Within PET-OMat-S (machine-learned potential), TiTa3C4 in P3m1 is found to have a volume per atom of 13.9 Å³ per atom. Within PBE, AgAu2Sn in F-43m is found to have a volume per atom of 19.8 Å³ per atom. InGaPSb in R3m (+2.25% uniaxial deformation along [0001]) was studied in PBEsol, where its volume per atom equals 27.3 Å³ per atom. SnGe2N4 in Imma (biaxially strained by +2% in the (001) plane) was studied in r2SCAN+rVV10, where its volume per atom equals 11.2 Å³ per atom. Within PBE, B2NP in R3m (biaxially strained by -0.75% in the (0001) plane) is found to have a volume per atom of 8.8 Å³ per atom. zinc-blende ZnTe (biaxially strained by +0.5% in the (110) plane) was studied in PET-OMat-S (machine-learned potential), where its volume per atom equals 29.7 Å³ per atom. Experiment gives unstrained ZnTe (F-43m) a volume of 28.08 Å³/atom (diffraction). Within PBEsol, CdAuP3 in C2/m is found to have a volume per atom of 19.8 Å³ per atom. NiAu in C2/m (biaxially strained by -1% in the (100) plane) was studied in PBEsol, where its volume per atom equals 13.5 Å³ per atom. Mg3Cu2O5 in R-3m was studied in MACE-MPA-0 (machine-learned potential), where its volume per atom equals 9.7 Å³ per atom. TaW in P2/m (+0.5% uniaxial deformation along [100]) was studied in EAM (force field), where its volume per atom equals 16.9 Å³ per atom. TaVCSi in R3m (15 GPa) was studied in PBE, where its volume per atom equals 12.1 Å³ per atom. Ti2InCN2 in Cm (-1% uniaxial deformation along [100]) was studied in PET-OMat-S (machine-learned potential), where its volume per atom equals 11.0 Å³ per atom. Within PET-OMat-S (machine-learned potential), Heusler TiCo2Mn in Fm-3m is found to have a volume per atom of 12.5 Å³ per atom. Within PBEsol, NaSr2TaS6 in Fm-3m is found to have a volume per atom of 23.5 Å³ per atom. In3Bi in Fm-3m was studied in PBEsol, where its volume per atom equals 27.5 Å³ per atom. Within r2SCAN, ordered AlP0.75As0.25 in Cm (-1.2% uniaxial deformation along [010]) is found to have a volume per atom of 20.9 Å³ per atom. Within PBEsol, ordered PtSb0.5As0.5 in P-6m2 is found to have a volume per atom of 19.2 Å³ per atom. chalcopyrite zinc germanium arsenide (biaxially strained by +4.5% in the (001) plane) was studied in PBEsol, where its volume per atom equals 23.4 Å³ per atom. Measurements on unstrained ZnGeAs2 (I-42d) find a volume of 22.40 Å³/atom (diffraction). Within SevenNet-0+D3(BJ) (machine-learned potential), NaYbS2 in R-3m is found to have a volume per atom of 21.9 Å³ per atom. As measured, NaYbS2 (R-3m) has a volume of 22.07 Å³/atom (diffraction). Within PBE, Y2RuAlO6 in Fm-3m (at 20 GPa) is found to have a volume per atom of 10.2 Å³ per atom. Ca3SnI8 in P3m1 was studied in LDA, where its volume per atom equals 37.4 Å³ per atom. Within PBEsol, Ta5NbN6 in R3 (6 GPa) is found to have a volume per atom of 12.5 Å³ per atom. Within SevenNet-l3i5+D3(BJ) (machine-learned potential), lithium hexafluorozirconate in P-31m is found to have a volume per atom of 11.3 Å³ per atom. Experiment gives it a volume of 11.09 Å³/atom (diffraction). BC8 silicon (biaxially strained by -1.5% in the (001) plane) was studied in PBE, where its volume per atom equals 18.0 Å³ per atom. Measurements on unstrained Si (Ia-3) find a volume of 18.26 Å³/atom (diffraction). MgCu3Cd2O6 in P4mm (3 GPa) was studied in rev-vdW-DF2, where its volume per atom equals 12.1 Å³ per atom. Within SevenNet-l3i5 (machine-learned potential), Al3As2Sb in I-4m2 (Imm2 order) is found to have a volume per atom of 26.0 Å³ per atom. Within optB88-vdW, WReS2Se2 in P-6m2 (6 GPa) is found to have a volume per atom of 18.1 Å³ per atom. TmCr2B2 in Cmcm was studied in PBE, where its volume per atom equals 12.1 Å³ per atom. Within PBE, TaW3N4 in Amm2 (biaxially strained by +2% in the (001) plane) is found to have a volume per atom of 10.8 Å³ per atom. Within PBEsol, Li6CSe in R-3m is found to have a volume per atom of 11.5 Å³ per atom. Within PBE, Ga2Al3P2As3 in Cm is found to have a volume per atom of 22.5 Å³ per atom. NbTi2Ni2Si3 in Pm was studied in PBEsol, where its volume per atom equals 13.7 Å³ per atom.